Computed values

Crystal; Space group; System; lab value; Theory; Remark; Result
monoclinic Na2PdNiO4; P2/m; parallel spins; -; mBEEF; -; theoretical band-gap energy 0.00 eV
orthorhombic BaSr3Ti4O12; Amm2; -; -; rigid-ion Morse (force field); -; "shear modulus (VRH average) 93.28 GPa; VRH-averaged elastic modulus E 235.9 GPa; Poisson's ratio (Hill) 0.265; speed of sound (longitudinal, polycrystalline) 7.412 km/s; transverse wave speed cT in a polycrystalline solid 4.193 km/s; Debye temperature ΘD from the average sound velocity 602.0 K"
cubic Mn7Si; Fm-3m; -; -; DFT (r2SCAN); -; ΔHf 0.09 eV/atom
tetragonal IrCuCdGa; I-4m2; -; -; PET-MAD-S 1.6 (machine-learned potential); -; volume 14.9 Å³/atom
orthorhombic BaPdS2; Cmcm; biaxial ε∥ = -3%, (001) plane; -; hybrid DFT (HSE06); doubtful; hole conductivity effective mass (directional harmonic mean) 1.001 m₀
monoclinic P4Se2S3; C2/c; fixed As4Se2S3 cell; -; r2SCAN+D3(BJ); doubtful; extinction coefficient at 589 nm 0.685
hexagonal Au2Mg; P63/mmc; -; -; EAM (force field); -; wavenumber of the lowest-lying optical phonon at the Brillouin zone centre (negative if imaginary) -65.79 cm^-1
cubic Pb2AlNbO6; Fm-3m; ε_[110] = +1.2%, uniaxial; -; optB88-vdW; -; hole conductivity effective mass (directional harmonic mean) 0.429 m₀
monoclinic FePS4; C2/m; -; -; DFT (LDA); doubtful: it includes the strain energy of another functional's geometry; ΔHf -0.59 eV/atom
monoclinic Li3VO4; P2/c; ε_[010] = -2%, uniaxial; unstrained Li3VO4 (Pmn21): volume 10.65 Å³/atom (diffraction); hybrid DFT (HSE06); -; volume 8.3 Å³/atom
hexagonal Ru9Co; P-6m2; -; -; N12; -; "density of electronic states g(E) within roughly 0.2 eV on either side of the Fermi level 0.911 states/eV per atom; electron spin polarization in an energy window around EF -3.84 %; maximum atom-resolved spin moment 1.072 μB"
Ga2AlN2P; P3m1; at 20 GPa; -; DFT (r2SCAN); -; density of electronic states g(E) within roughly 0.2 eV on either side of the Fermi level 0.093 states/eV per atom
monoclinic Lu2TaNbN4O2; Pm; -; -; MACE-MPA-0 (machine-learned potential); without LO-TO splitting; highest-frequency Γ mode without LO–TO splitting 778 cm^-1
orthorhombic Zr3HfO8; Pmm2; -; -; MACE-MPA-0 (machine-learned potential); -; ΔHf -3.54 eV/atom
Mo2Pt2S5Te3; P3m1; -; -; DFT (r2SCAN); doubtful: it includes the strain energy of another functional's geometry; ΔHf -0.21 eV/atom
monoclinic Ni3Al5; C2/m; -; -; PET-OMat-S (machine-learned potential); -; ΔHf -0.42 eV/atom